Computed values

According to HISS, cubic barium zirconate in Pm-3m, no. 221 (-3% biaxial strain in the (110) plane, other dimensions held) has an electron band mass of 0.46 m_0.
According to DFT (r2SCAN), Fe2 Sn1 Ti1 in P4/mmm, no. 123 has a C44 of 131.2 GPa, a Voigt-Reuss-Hill Poisson ratio ν_VRH of 0.238, a polycrystalline P-wave velocity of 6.554 km s⁻¹, a S-wave velocity of the polycrystalline material of 3.845 km s⁻¹ and a Debye temperature derived from elastic moduli of 532.5 K.
According to DFT (PBEsol), Ac1 Ba2 I2 La1 O4 in Pm, no. 6 (Amm2 order with 71% unlike pairs) has a V/N of 25.9 A^3/atom.
According to AM05, Ag9 Cr2 Ti1 in P4/mmm, no. 123 has a net magnetic moment μ of 0.92 Bohr magnetons per atom.
At the DFT (PBEsol) level, Ag1 Ba2 Ni1 Sb2 in P-6m2, no. 187 shows a net magnetic moment μ of 0.04 Bohr magnetons per atom.
According to GLLB-SC, Bi4 P2 Se3 in P-3m1, no. 164 has an electron band mass of 0.14 m_0.
According to DFT (PBEsol), Co2 Fe2 Ni3 in Cmmm, no. 65 has a N(E) within ~0.2 eV of EF of 0.719 states/eV per atom, a spin polarization P close to the Fermi level of -41.15 % and a max. atomic spin moment ms of 2.593 Bohr magnetons.
According to BEEF-vdW, Ag1 As1 N1 P1 in I2_12_12_1, no. 24 has a N(E) within ~0.2 eV of EF of 0.053 states/eV per atom.
At the hybrid DFT (HSE06) level, C2 Ge1 Sn1 V2 in I-4m2, no. 119 shows a computed bandgap energy of 0.00 eV.
According to hybrid DFT (HSE06), LuPd3Au in P1 (P1 order with 39% unlike pairs) has a computed bandgap energy of 0.00 eV.
At the DFT (PBEsol) level, Ba4SbO6 in R-3c (remark: without LO-TO splitting) shows a maximum zone-center phonon frequency (no LO-TO splitting) of 405 1/cm.
According to DFT (r2SCAN), inverse perovskite Sc3InN (+2.4% biaxial strain in the (111) plane) has a unit-cell edge length a of 4.520 angstrom, a ρ of 4.745 g/cm³, a mean nearest-neighbour (NN) spacing of 2.440 angstrom, a minimum first-shell coordination distance d_min of Sc of 2.260 angstrom, a longest Sc–neighbour distance in the first coordination sphere of 2.260 angstrom and a strain along the (111) plane normal of -1.011 %. Experimentally, unstrained Sc3InN (Pm-3m) has a = 4.45 Å (powder).
At the hybrid DFT (HSE06) level, Ba3Sc4O9 in R3 (on the lattice of Sr3Sc4O9) shows a computed smallest direct gap of 5.365 eV.
At the SevenNet-l3i5 (machine-learned potential) level, In3 Pu1 in Pm-3m, no. 221 (remark: not the ground state) shows a ΔEf of -0.32 eV/atom.
According to PBEsol+SOC, Cr1 Cs2 H6 Li1 in P-3m1, no. 164 has an electron band mass of 1.43 m_0.
According to DD-RSH-CAM, lithium hexafluoroplatinate(IV) in Fm-3m, no. 225 has a computed bandgap energy of 8.90 eV.
At the DFT (PBEsol) level, Au5 Hf1 Zn4 in P4/mmm, no. 123 (+2% biaxial strain in the (001) plane) shows a computed bandgap energy of 0.00 eV.
According to PET-OMat-S (machine-learned potential), Hf1 Sn4 Ti5 in P4/m, no. 83 has a V/N of 20.0 A^3/atom.
According to DFT (PBEsol), FeNi4Zn3 in P4/mmm (+2% biaxial strain in the (001) plane) has a strain along the (001) plane normal of -2.948 %.
According to HSE06+BSE, F6 In2 Ti1 in P-3m1, no. 164 (+2.4% uniaxial strain along [1-100], other dimensions held) has a binding energy Eb of the lowest-energy direct exciton of 0.866 eV, an energy of the first bright exciton of 2.803 eV and a RI at 589 nm (incl. excitons) of 2.234.
At the TASK level, Mn3FeCo4 in P4/mmm shows a N(E) within ~0.2 eV of EF of 0.651 states/eV per atom, a spin polarization P close to the Fermi level of -44.88 % and a max. atomic spin moment ms of 3.380 Bohr magnetons.
At the hybrid DFT (HSE06) level, Cs1 Ga1 Te2 in Ama2, no. 40 (+1.5% shear strain between [100] and [001]) shows a computed smallest direct gap of 2.338 eV, a hole effective mass (harmonic mean over directions) of 0.827 m_0, an energy relative to the unstrained structure of -0.006 meV/atom and a shear stress σs of 0.000 GPa.
At the DFT (PBEsol) level, Al4 Ba1 O7 in C2/c, no. 15 (remark: doubtful) shows a hole effective mass (harmonic mean over directions) of 1.715 m_0.
According to DFT (r2SCAN), Cr1 Nb3 in Immm, no. 71 has a ρ of 8.366 g/cm³, a mean nearest-neighbour (NN) spacing of 2.690 angstrom, a unit-cell edge length a of 3.180 angstrom, a b lattice parameter of 4.557 angstrom, a unit cell dimension c of 9.059 angstrom and a minimum distance from Cr to any other atom of 2.660 angstrom.
At the DFT (PBEsol) level, Cr2 N4 Ti1 V1 in Pmm2, no. 25 (at 1.5 GPa) (remark: doubtful) shows a longest Cr–neighbour distance in the first coordination sphere of 2.058 angstrom and a ΔV/V of -0.539 %.
At the SevenNet-l3i5 (machine-learned potential) level, ZrTiO4 in P2/c (-1% biaxial strain in the (010) plane) shows an energy relative to the unstrained structure of 2.628 meV/atom and a direction-averaged in-plane stress σip (positive for tension) of -3.855 GPa.
At the BEEF-vdW level, Fe3 O5 Sr2 in Immm, no. 71 (on the lattice of Sr2Cu3O5) shows a net magnetic moment μ of 1.06 Bohr magnetons per atom.
At the RPA@PBEsol level, Co1 Mo1 Nb1 Ti1 in Imm2, no. 44 (remark: doubtful: it includes the strain energy of another functional's geometry) shows a ΔEf of -0.04 eV/atom.
According to HSE06+D3(BJ), C2 Cl4 N3 P1 in Cmcm, no. 63 (at 2 GPa) has a lowest Γ-point phonon frequency excluding acoustic modes (imaginary reported as negative) of 41.02 1/cm.
At the r2SCAN0 level, Bi5 S4 Sb1 Te5 in P3m1, no. 156 shows a computed smallest direct gap of 1.367 eV.
According to PBEsol+DMFT, Cr1 In1 Pd6 in P4/mmm, no. 123 has a maximum dynamically screened moment of a d shell in the paramagnetic state of 4.101 Bohr magnetons and a largest unscreened (instantaneous) d-shell local moment of 4.230 Bohr magnetons.
At the mBEEF level, SnPtO4 in Cmmm (+1.5% biaxial strain in the (100) plane) shows a V/N of 11.8 A^3/atom.